Computed values

Compound; Space group; Case; Theory; Remark; Result; lab value
GaIn5N6; P3m1; neutral Ga self-interstitial (Ga_i), pure-element reservoirs, 36-atom supercell; DFT (PBEsol); -; E_form 3.24 eV; -
Pt2Si3; P63/mmc; -; rev-vdW-DF2; -; electronic density of states near the Fermi level (within about 0.2 eV) 0.310 states/eV per atom; -
ZrO2; P42/nmc; (100) surface, 5.4 Å film; revTPSS; -; calculated band gap 2.80 eV; bulk ZrO2 (tetragonal, P42/nmc): band gap = 5.8 eV
La4Pt4BiSb3; P-43m; -; MACE-MPA-0+D3(BJ) (machine-learned potential); -; heat of formation -1.12 eV atom⁻¹; -
CoFeNi (11-20); P3m1; 5.0 Å thick; PW91; -; "electronic density of states near the Fermi level (within about 0.2 eV) 1.223 states/eV per atom; spin polarisation near the Fermi level -72.15 %; maximum local spin moment 3.061 μ_B"; -
GeO3Si; R-3; 2D form, 2-layer-thick film; DFT (LDA); -; harmonic mean of the directional hole effective masses 0.983 m_0; -
HgLi4Na2Pb; P4/mmm; -; DFT (PBE); -; electronic density of states near the Fermi level (within about 0.4 eV) 0.386 states/eV per atom; -
B20 manganese monosilicide (0 0 1); P213; 6.8 Å thick; DFT (PBE); -; surface energy per unit area 2.05 J/m^2; -
Ge2Si2TaW; -; slab model of the (100) surface, ≈8-Å-thick layer with the outermost Ge substituted by Pt, indices in the ordered crystal's lattice basis; DFT (r2SCAN); -; E_vac − E_F 4.80 eV; -
MoS2Te2W; -; 2D form; DFT (PBEsol); -; calculated band gap 1.27 eV; -
3R-calcium disilicide; R-3m; -; DFT (PBEsol); -; atomic volume 21.9 Å³ per atom; CaSi2 (P-3m1): volume = 22.25 Å³/atom (diffraction)
NaAlSi; P4/nmm; (100) surface, 12.3 Å film; DFT (r2SCAN); doubtful: it includes the strain energy of another functional's geometry; surface energy per unit area 0.68 J/m^2; -